DFT results

When aluminium antimonate (P3221) is calculated with SevenNet-l3i5 (machine-learned potential), the volume is 16.1 Å^3/atom.

When Ag3IBr2 (P-3m1) is calculated with SevenNet-0 (machine-learned potential), the volume is 26.4 Å^3/atom.

We ran TPSS on NbBiCl (P3m1) and found that its computed band gap is 0.00 eV.

We ran DFT-LDA on CoPdGe2 (Pmn21) (-1.5% uniaxial strain along [100]) and found that its volume is 14.0 Å^3/atom.

We ran DFT-LDA on HgZnSeTe (R3m) (-2% biaxial strain in the (10-10) plane) and found that its lowest q = 0 optical phonon frequency ν_opt (minus sign if imaginary) is 18.31 cm-1.

When LaYSc2O6 (Cm) is calculated with vdW-DF-cx, the electron band mass is 1.37 m_0.

When DyPtBi (F-43m) (+3.6% biaxial strain in the (001) plane, other dimensions held) is calculated with GGA-PBEsol, the computed band gap is 0.00 eV.

We ran GGA-PBEsol on a sheet of SnCuO2 and found that its unit-cell edge length a is 3.789 Å, its average nearest-neighbor distance is 2.002 Å, its thickness t measured between outermost atomic centres is 1.525 Å, its shortest O–neighbor distance in the first coordination shell is 1.926 Å and its maximum distance from O to its first-shell neighbors is 1.926 Å.

When Hf3S4Se2 (P3m1) is calculated with PET-MAD-S 1.6+D3(BJ) (machine-learned potential), the bulk elastic modulus is 31 GPa.

When HfTiN2 (P-6m2) is calculated with revPBE (remark: doubtful), the Fermi-surface average of vF is 4.615 10⁵ m/s.

We ran GW (G0W0@PBE) on ordered SnS1.5Se0.5 (P3m1) and found that its computed band gap is 1.36 eV.

When Ru2CoNi (R-3m) (-1.2% biaxial strain in the (11-20) plane) is calculated with MACE-MPA-0 (machine-learned potential), the volume is 12.4 Å^3/atom.

We ran GLLB-SC on MgCdZn2O4 (Pm) (+3.6% uniaxial strain along [010]) and found that its computed band gap is 2.40 eV.

In experiments on Fe3Si (Fm-3m) at ambient pressure, the volume is 11.24 Å³/atom (diffraction). When Fe3Si (Fm-3m) (at 5 GPa) is calculated with PET-OMat-S (machine-learned potential), the volume is 10.6 Å^3/atom.

When ordered Sn0.25Si0.75O2 (P3) is calculated with GGA-PBEsol (remark: doubtful), the directional harmonic mean hole mass ⟨1/mh*⟩⁻¹ is 2.384 m_0.

When TiPt4Al (F-43m) is calculated with r2SCAN+rVV10 (remark: doubtful: it includes the strain energy of another functional's geometry), the heat of formation is -0.38 eV/atom.